Calculated properties

Bi2GeSTe3 in R3m, No. 160 was studied in DFT (LDA) (remark: without LO-TO splitting), where its highest phonon wavenumber at q = 0 (without LO–TO splitting) equals 210 1/cm.
BrCl4Li5 in I4/mmm, No. 139 was studied in DFT-PBEsol (remark: without LO-TO splitting), where its highest phonon wavenumber at q = 0 (without LO–TO splitting) equals 368 1/cm. Measurements on LiBr0.2Cl0.8 (alloy, Fm-3m) find a highest zone-centre phonon of 189 cm⁻¹ (film, 295 K, far-infrared transmission minimum).
fluorite-type CoSi2 (-1.5% (111) biaxial strain, out-of-plane dimension fixed) was studied in DFT-r2SCAN (remark: without LO-TO splitting), where its highest phonon wavenumber at q = 0 (without LO–TO splitting) equals 374 1/cm.
HfSSi in P4/nmm, No. 129 ((001) biaxial strain, ε = +2%) was studied in MACE-MPA-0 (machine-learned potential) (remark: without LO-TO splitting), where its highest phonon wavenumber at q = 0 (without LO–TO splitting) equals 301 1/cm.
Within DFT-PBEsol, R8 Si in R-3, No. 148 ((0001) biaxial strain, ε = -1%) (remark: without LO-TO splitting) is found to have a highest phonon wavenumber at q = 0 (without LO–TO splitting) of 500 1/cm. Measurements on unstrained Si (diamond cubic, Fd-3m) find a highest zone-centre phonon of 520.4 cm⁻¹ (Raman spectroscopy).
Within r2SCAN+rVV10, GeTeZr in P4/nmm, No. 129 (ε_[001] = -1.2%, uniaxial) (remark: without LO-TO splitting) is found to have a highest phonon wavenumber at q = 0 (without LO–TO splitting) of 244 1/cm.
ilmenite-type MgO3Ti was studied in DFT-PBE (remark: without LO-TO splitting), where its highest phonon wavenumber at q = 0 (without LO–TO splitting) equals 690 1/cm. As measured, MgO3Ti (R-3) has a highest zone-centre phonon of 714 cm⁻¹ (powder, 293 K, Raman spectroscopy).
Within DFT-PBE, the mercury zinc telluride HgZnTe2 in P-4m2, No. 115 (remark: without LO-TO splitting) is found to have a highest phonon wavenumber at q = 0 (without LO–TO splitting) of 157 1/cm.
Within PET-MAD-S 1.6+D3(BJ) (machine-learned potential), the thallium lutetium oxide TlLuO2 in R-3m, No. 166 (remark: without LO-TO splitting) is found to have a highest phonon wavenumber at q = 0 (without LO–TO splitting) of 492 1/cm.
Within DFT-PBE, the cadmium magnesium tungsten oxide Cd2MgWO6 in I4/m, No. 87 (remark: without LO-TO splitting) is found to have a highest phonon wavenumber at q = 0 (without LO–TO splitting) of 836 1/cm.
Within MACE-MPA-0 (machine-learned potential), the potassium silver tantalum oxide KAgTa2O6 in R32, No. 155 (remark: doubtful; without LO-TO splitting) is found to have a highest phonon wavenumber at q = 0 (without LO–TO splitting) of 894 1/cm.
Within DFT-PBEsol, the scandium indium aluminum nitride Sc2InAlN4 in R-3m, No. 166 (ε_[0001] = -1%, uniaxial) (remark: without LO-TO splitting) is found to have a highest phonon wavenumber at q = 0 (without LO–TO splitting) of 676 1/cm.
Sr2CaF6 in Immm (+3.6% biaxial strain in the (001) plane, other dimensions held) was studied in DFT-PBEsol (remark: without LO-TO splitting), where its highest phonon wavenumber at q = 0 (without LO–TO splitting) equals 314 1/cm.
the tantalum niobium carbide TaNb3C4 in Pm-3m, No. 221 was studied in SevenNet-0 (machine-learned potential) (remark: without LO-TO splitting), where its highest phonon wavenumber at q = 0 (without LO–TO splitting) equals 489 1/cm.
Within DFT-PBE, CaFCl in F-43m (remark: without LO-TO splitting) is found to have a highest phonon wavenumber at q = 0 (without LO–TO splitting) of 248 1/cm.
TaW2O8 in Amm2 was studied in PET-OMat-S (machine-learned potential) (remark: without LO-TO splitting), where its highest phonon wavenumber at q = 0 (without LO–TO splitting) equals 873 1/cm.